Task: estimate the HSE06 result for Sr2Cu2MgO2Se2 in I4/mmm, #139.
Answer: calculated band gap Eg 2.44 eV

Q: What does vdW-DF give for SrMg5Bi4 in P-3m1, #164 (remark: doubtful: the gap is so narrow that the bands may be crossed or inverted)?
A: The calculated lowest direct band-gap energy E_dir is 0.066 eV.

Task: estimate the PBEsol result for Ba3GeS5 in P-43m, #215.
Answer: ΔEf -1.58 eV atom⁻¹

Q: What does rVV10 give for Ta2MoSe4Te2 in P3m1, #156 (uniaxially strained by -1.2% along [11-20]) (remark: without LO-TO splitting)?
A: The highest optical phonon frequency at Γ is 273 cm⁻¹.

Task: estimate the rev-vdW-DF2 result for AgCuIn2Te4 in I-42m, #121.
Answer: cell volume per atom 33.2 A^3/atom

Task: estimate the MEAM (force field) result for rock-salt titanium(IV) carbide (uniaxial strain ∥ [110]: +1.5%, transverse dimensions constant).
Answer: E(ε) − E(0) 3.219 meV atom⁻¹ and uniaxial stress (tension positive) 6.247 GPa

Task: estimate the PET-MAD-S 1.6 (machine-learned potential) result for Y2Rh4Ga3BC2 in Amm2, #38 (remark: doubtful: the cell and its end members may not have kept one structure).
Answer: mixing enthalpy with respect to I4/mmm YRh2B2C and I4/mmm YRh2Ga2C 45.19 meV atom⁻¹

Task: estimate the PET-OMat-S (machine-learned potential) result for Ca2CoO3 in P-3m1, #164 (keeping the Ca2MnO3 lattice) (remark: without LO-TO splitting).
Answer: highest optical phonon frequency at Γ 487 cm⁻¹

Task: estimate the HSE06 result for SrC2 in C2/m (remark: without LO-TO splitting).
Answer: highest optical phonon frequency at Γ 1953 cm⁻¹
Experimentally, SrC2 (I4/mmm) has a highest zone-centre phonon of 1850 cm⁻¹ (powder).

Task: estimate the LDA result for CaMnBr4Cl2 in C2, #5 (remark: doubtful: it includes the strain energy of another functional's geometry).
Answer: ΔEf -1.57 eV atom⁻¹

Task: estimate the GFN1-xTB (tight binding) result for RuO2 in P42/mnm (-2.25% biaxial strain in the (001) plane) (remark: without LO-TO splitting).
Answer: highest optical phonon frequency at Γ 597 cm⁻¹
As measured, unstrained RuO2 (rutile, P42/mnm) has a highest zone-centre phonon of 716 cm⁻¹ (single crystal, B2g, highest of Raman-active modes only, Raman scattering).

Q: What does r2SCAN give for Be2ZnSe2Te in I-4m2, #119?
A: The softest optical mode frequency at q = 0 (negative if unstable) is 84.30 cm⁻¹.

Task: estimate the PBEsol result for SnPtO4 in Cmmm, #65.
Answer: cell volume per atom 11.5 A^3/atom

Q: What does PBEsol give for CdSiBr6 in R-3 (remark: doubtful)?
A: The mean high-frequency relative permittivity is 5.557 and the polarization-averaged long-wavelength refractive index is 2.357.

Task: estimate the rSCAN result for GaB2NP2 in P3m1, #156 (keeping the GaB2NAs2 lattice).
Answer: calculated band gap Eg 0.86 eV

Task: estimate the r2SCAN result for Mg3ZnSeTe3 in R3m, #160.
Answer: directional harmonic mean hole mass ⟨1/mh*⟩⁻¹ 0.398 m_0

Task: estimate the r2SCAN result for NaICl2 in P63/mmc, #194.
Answer: directional harmonic mean hole mass ⟨1/mh*⟩⁻¹ 1.240 m_0

Q: What does r2SCAN give for Ag3PdCu2Sn2 in Amm2, #38?
A: The DOS within ~0.2 eV of EF is 0.322 states/eV per atom.

Task: estimate the MACE-MPA-0 (machine-learned potential) result for Nb4Cr in R-3m, #166.
Answer: softest optical mode frequency at q = 0 (negative if unstable) 149.4 cm⁻¹

Q: What does MACE-MPA-0 (machine-learned potential) give for Ba2SrHf3O9 in P-3m1 (remark: without LO-TO splitting)?
A: The highest optical phonon frequency at Γ is 770 cm⁻¹.

Q: What does PBEsol give for ordered TaGe0.5Si1.5 in C2, #5?
A: The softest optical mode frequency at q = 0 (negative if unstable) is 129.8 cm⁻¹, the electron-phonon coupling strength λ is 0.414 and the electronic mean free path at room temperature is 7.291 nm.

Q: What does WC give for Sc2ZnIn in P4/mmm, #123 ([100], [001] shear strain component = +2.25%)?
A: The DOS within ~0.2 eV of EF is 0.772 states/eV per atom and the ⟨vF⟩ is 2.782 10⁵ m/s.

Q: What does PET-OMat-S (machine-learned potential) give for Mg2Be3STe4 in R3m?
A: The bulk elastic modulus is 45 GPa.

Task: estimate the TASK result for Pb2SiS4 in Ama2.
Answer: directional harmonic mean hole mass ⟨1/mh*⟩⁻¹ 1.035 m_0

Task: estimate the HSE06 result for Ga7P2As3Sb2 in R3m, #160.
Answer: calculated band gap Eg 0.32 eV

Task: estimate the PBEsol result for Sr2Ru4Ge2AsP in Amm2, #38.
Answer: longitudinal acoustic velocity (polycrystalline average) 4.897 km/s, S-wave velocity of the polycrystalline material 2.919 km/s and elastic-constant Debye temperature TD 365.5 K

Q: What does WC give for Ag3Al in Pmm2, #25 (remark: doubtful: the k-mesh, or the interpolation on it, may be too coarse)?
A: The DOS within ~0.2 eV of EF is 0.301 states/eV per atom.

Task: estimate the LDA result for WPd3 in I4/mmm, #139.
Answer: DOS within ~0.2 eV of EF 0.671 states/eV per atom and ⟨vF⟩ 3.869 10⁵ m/s

Q: What does r2SCAN give for ScVO3 in R3c, #161?
A: The cell volume per atom is 10.8 A^3/atom.

Q: What does PET-OMAD-S (machine-learned potential) give for ordered Mg0.4Cd0.6Se in I-4m2, #119 (remark: without LO-TO splitting)?
A: The highest optical phonon frequency at Γ is 307 cm⁻¹.

Q: What does r2SCAN give for Ba3OTe2 in P-3m1, #164?
A: The average electron effective mass is 0.42 m_0.

Q: What does HSE06 give for K2TiCl2I4 in C2/m, #12 (keeping the K2HfCl2I4 lattice) (remark: without LO-TO splitting)?
A: The highest optical phonon frequency at Γ is 360 cm⁻¹.